DFT results

formula & space group & case & theory & remark & result & experiment \\
\hline
AgCuCdSnSeS3 & P1 & - & HSE06 & - & calculated Eg 1.12 eV & - \\
Sn2GeSSe5 & P3m1, #156 & - & HSE06+D3(BJ) & - & heat of formation -0.35 eV atom⁻¹ & - \\
ordered AgAlS0.5Se1.5 & C2, #5 & [100] axis strained uniaxially by +2.4% & OFR2 & - & energy difference ΔE with respect to the unstrained lattice 1.748 meV atom⁻¹; uniaxial normal stress (compression negative) 1.069 GPa & - \\
C40 CrSi2 & P6222, #180 & [11-20] axis strained uniaxially by +4.5% & HSE06 & - & calculated Eg 1.29 eV & unstrained CrSi2 (P6222): band gap 0.35 eV \\
NaSrScF6 & P312, #149 & - & PET-MAD-S 1.6 (machine-learned potential) & - & lowest q = 0 optical phonon frequency ν_opt (minus sign if imaginary) 66.32 1/cm & - \\
orthorhombic PtSi & Pnma, #62 & [001] axis strained uniaxially by +2% & MACE-MPA-0 (machine-learned potential) & - & energy difference ΔE with respect to the unstrained lattice 3.299 meV atom⁻¹; uniaxial normal stress (compression negative) 3.510 GPa & - \\
AuCu2In & P4/mmm, #123 & - & HSE06 & - & calculated Eg 0.00 eV & - \\
alpha-GeSe & Pnma & +0.5% uniaxial strain along [010] & sX-LDA & - & calculated minimum direct band gap 1.153 eV & unstrained GeSe (Pnma): smallest direct gap 1.15 eV (single crystal, room-temperature absorption) \\
PbZrO3 & Ima2, #46 & - & GW (G0W0 from r²SCAN) & - & calculated minimum direct band gap 2.849 eV & - \\
akimotoite (MgSiO3) & R-3, #148 & - & PET-OMAD-S (machine-learned potential) & - & directionally averaged lattice thermal conductivity κL at 300 K 21.91 W m-1 K-1; basal-plane (⊥ c) lattice thermal conductivity at T = 300 K 24.02 W m-1 K-1; lattice thermal conductivity parallel to c (300 K) 17.69 W m-1 K-1; orientation-averaged phonon thermal conductivity at 300 K for isotopically pure material 22.31 W m-1 K-1 & MgSiO3 (enstatite, Pbca): thermal conductivity 4.5 W/(m K) (298 K, average of literature measurements, mostly 20-35 C), thermal conductivity 4.34 W/(m K) (293 K) \\
Si3GeSn2 & Imm2, #44 & - & GFN1-xTB (tight binding) & - & average volume per atom 25.4 Å3/atom & - \\
Ba2HfFeO6 & Fm-3m, #225 & - & BEEF-vdW & - & lowest q = 0 optical phonon frequency ν_opt (minus sign if imaginary) 121.3 1/cm & - \\
Zr2PdAuCu2In2 & P-4m2 & - & MACE-MPA-0 (machine-learned potential) & without LO-TO splitting & highest Γ-point phonon frequency 174 1/cm & - \\
IrIn2 & I4/mcm & - & vdW-DF-cx & - & average volume per atom 19.8 Å3/atom & - \\
rhombohedral LiNbO3 & R3c, #161 & -2% (0001) biaxial strain & r2SCAN & - & calculated Eg 4.01 eV & unstrained LiNbO3 (ferroelectric, congruent, R3c): optical gap 3.94 eV (UV-VIS absorption) \\
Ti2Cu3Ga & P4/mmm, #123 & at the lattice parameters of Ti2Ru3Ga & r2SCAN & - & magnetic moment per atom 0.26 μB/atom & - \\
Ca3Hg2P4 & C2/m, #12 & - & r2SCAN & - & calculated Eg 0.00 eV & - \\
YScCu6 & P4/mmm & - & r2SCAN & doubtful: two programs disagree under PBEsol & unit cell dimension a 4.301 Å; lattice constant c 6.467 Å & - \\
Hf2N2O & I4/mmm, #139 & - & PBEsol & - & lowest q = 0 optical phonon frequency ν_opt (minus sign if imaginary) 170.7 1/cm; directionally averaged lattice thermal conductivity κL at 300 K 26.54 W m-1 K-1; lattice thermal conductivity parallel to c (300 K) 17.47 W m-1 K-1; orientation-averaged phonon thermal conductivity at 300 K for isotopically pure material 26.66 W m-1 K-1 & - \\
Ta2Nb2Pt & Cm, #8 & [010] axis strained uniaxially by +2.4% & PBEsol & - & N(E) within ~0.2 eV of EF 0.793 states/eV per atom; energy difference ΔE with respect to the unstrained lattice 5.245 meV atom⁻¹; uniaxial normal stress (compression negative) 3.898 GPa & - \\
LaInGa & P3m1 & - & PET-MAD-S 1.6 (machine-learned potential) & - & elastic stiffness coefficient c44 40.18 GPa; isotropic Poisson ratio (VRH) 0.277; polycrystalline longitudinal sound velocity 4.040 km/s; transverse acoustic velocity vT in polycrystalline form 2.245 km/s; θD^el 250.8 K & - \\
MgRh5 & P-62m, #189 & - & PBEsol & - & lowest q = 0 optical phonon frequency ν_opt (minus sign if imaginary) 135.0 1/cm & - \\
MgMnNi4Au2N2 & I4/mmm, #139 & - & PET-OMat-S (machine-learned potential) & not the ground state & heat of formation -0.24 eV atom⁻¹ & - \\
OsSb4 & C2221, #20 & - & TASK & - & electron band mass 0.57 m_e & - \\